Simulation summary

When La<sub>2</sub>MgNi<sub>2</sub> [P4/mbm] is calculated with DFT-r2SCAN, the lattice parameter a is 7.637 angstrom and the cell parameter along the c axis is 3.891 angstrom. Experiment gives La2MgNi2 (P4/mbm) a = 7.645 Å (Mo2FeB2 type).
When wurtzite AlN:Zr with 6.25% cation-site substitution and 2.08% of cation sites vacant for charge compensation ((0001) film, +1% biaxial strain, one Al<sub>44</sub>Zr<sub>3</sub>N<sub>48</sub> SQS) is calculated with r2SCAN+rVV10 (remark: not checked against measurements), the lattice parameter a is 3.180 angstrom and the cell parameter c is 4.921 angstrom.
When wurtzite AlN with Sc on 29.2% of the cation sites (stress-free, one quasi-random Al34Sc14N48 cell) is calculated with r2SCAN+rVV10, the lattice parameter a is 3.239 angstrom and the cell parameter c is 5.004 angstrom.
When hexagonal wurtzite Al<sub>0.67</sub>Sc<sub>0.33</sub>N having Mg on 18.8% of its cation sites and compensating vacancies on 6.25% of its N sites (σ = 0, single SQS configuration, Al<sub>23</sub>Sc<sub>16</sub>Mg<sub>9</sub>N<sub>45</sub>) is calculated with r2SCAN+rVV10 (remark: not checked against measurements), the lattice parameter a is 3.364 angstrom and the cell parameter c is 4.949 angstrom.
When wurtzite ZnO:In with 12.5% cation-site substitution and 6.25% of cation sites vacant for charge compensation (σ = 0, single SQS configuration, Zn<sub>39</sub>In<sub>6</sub>O<sub>48</sub>) is calculated with DFT-HSE06 (remark: not checked against measurements), the lattice parameter a is 3.308 angstrom and the cell parameter c is 5.175 angstrom.
When o-ZrO<sub>2</sub> (Pca21) with 12.5 cation % Y filled layer by layer into adjacent cation planes stacked along [001] and compensating vacancies at 3.12% of the O positions (supercell of Zr<sub>28</sub>Y<sub>4</sub>O<sub>62</sub>, σ<sub>ij</sub> = 0 for all components) is calculated with DFT-r2SCAN (remark: the polar phase is strongly distorted), the lattice parameter a is 5.251 angstrom, the b is 5.124 angstrom and the cell parameter c is 5.153 angstrom.
When h-BN-like bulk GaN (layers kept flat) with 6.25% of the cations replaced by Ca and 2.08% of the N atoms removed for charge compensation (σ = 0, single SQS configuration, Ga<sub>45</sub>Ca<sub>3</sub>N<sub>47</sub>) is calculated with DFT-r2SCAN (remark: not checked against measurements), the lattice parameter a is 3.359 angstrom and the cell parameter c is 4.663 angstrom.
When CrSi2-type NbGe<sub>2</sub> is calculated with DFT-r2SCAN, the lattice parameter a is 4.978 angstrom and the cell parameter along the c axis is 6.777 angstrom. Measurements on NbGe2 (P6222) find a = 4.943 Å (CrSi2 type).
We ran DFT (LDA) on the rutile phase of TiO<sub>2</sub> ((100) film at +2% biaxial strain, space group Pnn2, the ideal rutile cell's axes) (remark: not checked against measurements) and found that its lattice parameter a is 4.437 angstrom, its lattice constant b is 4.643 angstrom, its unit-cell edge length c is 2.977 angstrom and its V<sub>cell</sub>/Z is 30.66 Å³.
When zinc blende GaN doped with 16.7% Sc on the cation sites (σ = 0, single SQS configuration, Ga<sub>40</sub>Sc<sub>8</sub>N<sub>48</sub>) is calculated with DFT (LDA), the lattice parameter a is 4.515 angstrom.
We ran DFT (LDA) on La,Nb-codoped polar orthorhombic ZrO<sub>2</sub> (Pca2₁) with 12.5% La and 12.5% Nb on the cation sites (σ = 0, single SQS configuration, Zr<sub>24</sub>La<sub>4</sub>Nb<sub>4</sub>O<sub>64</sub>) (remark: not checked against measurements; the polar phase is strongly distorted) and found that its lattice parameter a is 5.250 angstrom, its b is 5.075 angstrom and its cell parameter c is 5.108 angstrom.
When Al,V-codoped polar orthorhombic ZrO<sub>2</sub> (Pca2₁) with 9.38% Al and 9.38% V on the cation sites (σ = 0, single SQS configuration, Zr<sub>26</sub>Al<sub>3</sub>V<sub>3</sub>O<sub>64</sub>) is calculated with r2SCAN+rVV10 (remark: not checked against measurements; the polar phase is strongly distorted), the lattice parameter a is 5.293 angstrom, the b is 5.000 angstrom and the cell parameter c is 5.041 angstrom.
We ran DFT-r2SCAN on LuMo6Se8 [R-3] and found that its lattice parameter a (hexagonal setting) is 9.499 angstrom and its c-axis length of the hexagonal unit cell is 11.728 angstrom.
We ran r2SCAN+rVV10 on HfO<sub>2</sub> (polar orthorhombic Pca2₁) doped with Cd on 9.38% of the cation sublattice and charge-balanced by vacancies on 4.69% of O sites (σ = 0, single SQS configuration, Hf<sub>29</sub>Cd<sub>3</sub>O<sub>61</sub>) (remark: not checked against measurements) and found that its lattice parameter a is 5.214 angstrom, its b is 5.040 angstrom and its cell parameter c is 5.078 angstrom.
We ran DFT-HSE06 on wurtzite GaN doped with 25% Nd on the cation sites (σ = 0, single SQS configuration, Ga<sub>36</sub>Nd<sub>12</sub>N<sub>48</sub>) (remark: not checked against measurements) and found that its lattice parameter a is 3.375 angstrom and its cell parameter c is 5.367 angstrom.
When NbVP [Pnma] (short axis b, intermediate axis a, long axis c) is calculated with DFT-r2SCAN, the lattice parameter a is 6.390 angstrom, the lattice constant b is 3.403 angstrom and the cell parameter along the c axis is 7.693 angstrom.
When ZrO<sub>2</sub> (polar orthorhombic Pca2₁) doped with Co on 3.12% of the cation sublattice and charge-balanced by vacancies on 1.56% of O sites (σ = 0, single SQS configuration, Zr<sub>31</sub>CoO<sub>63</sub>) is calculated with r2SCAN+rVV10 (remark: not checked against measurements), the lattice parameter a is 5.262 angstrom, the b is 5.058 angstrom and the cell parameter c is 5.092 angstrom.
We ran DFT (LDA) on zinc blende Ga<sub>0.75</sub>Sc<sub>0.25</sub>N doped with 16.7% B on the cation sites (σ = 0, single SQS configuration, Ga<sub>28</sub>Sc<sub>12</sub>B<sub>8</sub>N<sub>48</sub>) (remark: not checked against measurements) and found that its lattice parameter a is 4.428 angstrom.
We ran DFT-r2SCAN on SrCu2Ga [R-3m] and found that its lattice parameter a (hexagonal setting) is 4.237 angstrom and its c-axis length of the hexagonal unit cell is 15.996 angstrom.
We ran DFT (LDA) on wurtzite Al0.67Sc0.33N with La on 16.7% of the cation sites ((0001) film at -2% biaxial strain, one quasi-random Al24Sc16La8N48 cell) (remark: not checked against measurements) and found that its lattice parameter a is 3.324 angstrom and its cell parameter c is 5.206 angstrom.
We ran r2SCAN+rVV10 on Ga-La co-doped wurtzite AlN with 16.7% Ga and 16.7% La on the cation sites (σ = 0, single SQS configuration, Al<sub>32</sub>Ga<sub>8</sub>La<sub>8</sub>N<sub>48</sub>) (remark: not checked against measurements) and found that its lattice parameter a is 3.256 angstrom and its cell parameter c is 5.215 angstrom.
When ZrO<sub>2</sub> (polar orthorhombic Pca2₁) doped with Sc on 6.25% of the cation sublattice and charge-balanced by vacancies on 1.56% of O sites ((111) film, -3% biaxial strain, one Zr<sub>30</sub>Sc<sub>2</sub>O<sub>63</sub> SQS) is calculated with DFT-r2SCAN (remark: not checked against measurements), the lattice parameter a is 5.204 angstrom, the b is 5.017 angstrom and the cell parameter c is 5.071 angstrom.
We ran DFT-HSE06 on La–Y co-doped polar o-phase HfO<sub>2</sub> (Pca2_1) with La on 6.25% and Y on 6.25% of cation sites, compensated by vacancies on 3.12% of O sites (σ = 0, single SQS configuration, Hf<sub>28</sub>La<sub>2</sub>Y<sub>2</sub>O<sub>62</sub>) (remark: not checked against measurements) and found that its lattice parameter a is 5.253 angstrom, its b is 5.101 angstrom and its cell parameter c is 5.143 angstrom.
When wurtzite GaN with Zn on 8.33% of the cation sites and Hf on 8.33% of the cation sites ((0001) film at 0% biaxial strain, one quasi-random Ga40Zn4Hf4N48 cell) is calculated with DFT-r2SCAN (remark: not checked against measurements), the lattice parameter a is 3.227 angstrom and the cell parameter c is 5.203 angstrom.
When perovskite SrTiO<sub>3</sub> with 2 Ta substituting for Ti and 1 Sr vacancy per 8 formula units (lowest-energy configuration found, zero stress, space group P2, pseudocubic axes with a ≤ b ≤ c) is calculated with DFT (LDA) (remark: not checked against measurements), the lattice parameter a is 3.849 angstrom, the lattice constant b is 3.856 angstrom, the unit-cell edge length c is 3.912 angstrom, the V<sub>cell</sub>/Z is 58.05 Å³, the ⟨B–X–B⟩ angle (B = octahedral cation, X = bridging anion) is 168.9 ° and the maximum deviation from 90° of the angles between lattice vectors is 0.2 °.
When zinc blende Al0.75Sc0.25N with Ga on 8.33% of the cation sites (stress-free, one quasi-random Al32Sc12Ga4N48 cell) is calculated with DFT (LDA), the lattice parameter a is 4.467 angstrom.
We ran RPBE on AlB2-type BaGa<sub>2</sub> [P6/mmm] and found that its lattice parameter a is 4.522 angstrom and its cell parameter along the c axis is 5.211 angstrom. Experiment gives it a = 4.432, c = 5.082 Å (Guinier powder XRD).
We ran DFT-PBEsol on rock salt AlN with Zn on 12.5% of the cation sites and Hf on 12.5% of the cation sites (stress-free, one quasi-random Al36Zn6Hf6N48 cell) (remark: not checked against measurements) and found that its lattice parameter a is 4.166 angstrom.
When cubic zinc-blende GaN with 4.17% of the cations substituted by Ca and 4.17% by Hf (σ = 0, single SQS configuration, Ga<sub>44</sub>Ca<sub>2</sub>Hf<sub>2</sub>N<sub>48</sub>) is calculated with DFT (LDA) (remark: not checked against measurements), the lattice parameter a is 4.503 angstrom.
When zinc blende Al<sub>0.67</sub>Sc<sub>0.33</sub>N doped with 8.33% Y on the cation sites (σ = 0, single SQS configuration, Al<sub>28</sub>Sc<sub>16</sub>Y<sub>4</sub>N<sub>48</sub>) is calculated with r2SCAN+rVV10 (remark: not checked against measurements), the lattice parameter a is 4.602 angstrom.
When graphitic-like hexagonal AlN (planarity enforced) with all-Sc cation columns along c making up 33.3% of the cation sites (supercell of Al<sub>32</sub>Sc<sub>16</sub>N<sub>48</sub>, σ<sub>ij</sub> = 0 for all components) is calculated with DFT-PBEsol, the lattice parameter a is 3.424 angstrom and the cell parameter c is 4.307 angstrom.
We ran DFT (LDA) on Zn-Ti co-doped wurtzite Al<sub>0.67</sub>Sc<sub>0.33</sub>N with 8.33% Zn and 8.33% Ti on the cation sites (σ = 0, single SQS configuration, Al<sub>24</sub>Sc<sub>16</sub>Ti<sub>4</sub>Zn<sub>4</sub>N<sub>48</sub>) (remark: not checked against measurements) and found that its lattice parameter a is 3.301 angstrom and its cell parameter c is 4.812 angstrom.